Rb2PdCd2Cl8 (C2/m, monoclinic) by r²SCAN → average electronic part of the relative permittivity 3.218, long-wavelength refractive index n_∞ averaged over polarisation directions 1.794
MgCdZn2Te4 (R3m, rhombohedral) by PBEsol (remark: doubtful) → average electronic part of the relative permittivity 8.110, long-wavelength refractive index n_∞ averaged over polarisation directions 2.848
vacancy-ordered double perovskite rubidium hexachlorostannate(IV), +2% uniaxial strain along [001] by PBEsol → average electronic part of the relative permittivity 2.941, long-wavelength refractive index n_∞ averaged over polarisation directions 1.715 [experiment: unstrained Rb2SnCl6 (Fm-3m): refractive index 1.665 (powder, at 589 nm, grain immersion in white light)]
TeSeO4 (C2221, orthorhombic) by r2SCAN+D3(BJ)-ATM → average electronic part of the relative permittivity 4.931, long-wavelength refractive index n_∞ averaged over polarisation directions 2.221
La4O4TeS (Cmmm, orthorhombic) by PBEsol → average electronic part of the relative permittivity 6.387, orientation-averaged phonon thermal conductivity at 300 K 2.793 W/m-K, mean phonon thermal conductivity κ_ph at 300 K, excluding phonon-isotope scattering 2.802 W/m-K, long-wavelength refractive index n_∞ averaged over polarisation directions 2.527
Cs2NaInBr3Cl3 (Fmm2, orthorhombic) by LDA → average electronic part of the relative permittivity 3.208, long-wavelength refractive index n_∞ averaged over polarisation directions 1.791
Na2MgSiS4 (I-42m) by AM05 → average electronic part of the relative permittivity 4.580, long-wavelength refractive index n_∞ averaged over polarisation directions 2.140, birefringence (n_e − n_o) 0.104
SrCd2P2 (P-3m1, trigonal), on the lattice of CaCd2P2 by PBEsol (remark: doubtful) → average electronic part of the relative permittivity 12.20, long-wavelength refractive index n_∞ averaged over polarisation directions 3.493
BaPdO3 (R-3, rhombohedral) by PBEsol (remark: doubtful) → average electronic part of the relative permittivity 7.788, long-wavelength refractive index n_∞ averaged over polarisation directions 2.791
SrZnNCl (Cm, monoclinic) by PBEsol → average electronic part of the relative permittivity 5.902, long-wavelength refractive index n_∞ averaged over polarisation directions 2.429
KICl2 (C2/c) by r²SCAN → average electronic part of the relative permittivity 2.804, long-wavelength refractive index n_∞ averaged over polarisation directions 1.675
Cs2ThCl4Br2 (C2/m, monoclinic) by r²SCAN → average electronic part of the relative permittivity 2.817, long-wavelength refractive index n_∞ averaged over polarisation directions 1.678